r2SCAN+rVV10 predicts that PbBe4Hf4Te4 (C2/m) has an atomic volume of 21.2 Å³ per atom.

r2SCAN+U gives AlNi11Zn7GdO32 (Cm) an atomic volume of 9.9 Å³ per atom.

r2SCANh predicts that Sn6BeHg5Cu12Se18S6 (P1) has an atomic volume of 23.2 Å³ per atom.

r²SCAN predicts that TaMgCN (P4/mmm) has an atomic volume of 10.6 Å³ per atom.

r²SCAN gives Bi2Sr5O2 (P4/mmm) an atomic volume of 28.9 Å³ per atom.

r²SCAN gives Sc6Nb3C8 (P-31m) an atomic volume of 12.8 Å³ per atom.

r²SCAN predicts that TlNaKRbF6 (P21) has an atomic volume of 17.7 Å³ per atom.

r2SCAN+U gives Mo3Rh2O12 (C2/c) an atomic volume of 16.8 Å³ per atom.

HSE gives hexaindium heptasulfide (P21/m) an atomic volume of 23.5 Å³ per atom. Measurements on it find a volume of 22.86 Å³/atom (diffraction).

r2SCAN+rVV10 predicts that TiNa4TeSe3 (P21) has an atomic volume of 25.8 Å³ per atom.

r²SCAN gives Ga2CdCaBaGeO8 (Pc) an atomic volume of 14.5 Å³ per atom.

r2SCAN+rVV10 predicts that In2Te2S (Imm2) has an atomic volume of 32.7 Å³ per atom.

r2SCAN+rVV10 gives Al8Mg4Bi2Te13 (I-4) an atomic volume of 32.2 Å³ per atom.

r²SCAN gives Ti7NiO16 (P2/c) an atomic volume of 11.2 Å³ per atom.

r2SCAN+rVV10 gives Ca4TeS3 (C2/m) an atomic volume of 25.0 Å³ per atom.

r²SCAN gives NbAlO3 (P21) an atomic volume of 10.8 Å³ per atom.

r²SCAN predicts that pyrochlore Os2Pb2O7 has an atomic volume of 13.0 Å³ per atom.

r2SCAN+rVV10 gives SnBeP2 (P-4m2) an atomic volume of 19.9 Å³ per atom.

GGA-PBEsol gives WTa35N18 (Cm) an atomic volume of 13.1 Å³ per atom.

GGA-PBEsol gives Rh5AgSn2 (I41/amd) an atomic volume of 15.3 Å³ per atom.

r2SCANh gives Ni2MgBaLi3K3Cs2As4S4 (P-1) an atomic volume of 25.2 Å³ per atom.

r2SCAN+U+rVV10 predicts that Ca2CuP2O8 (C2/m) has an atomic volume of 12.6 Å³ per atom.

r2SCAN+rVV10 gives Li2Cs3Te2 (I4/mmm) an atomic volume of 42.1 Å³ per atom.

r²SCAN gives CaCdBeSeO4F4 (I-4m2) an atomic volume of 12.8 Å³ per atom.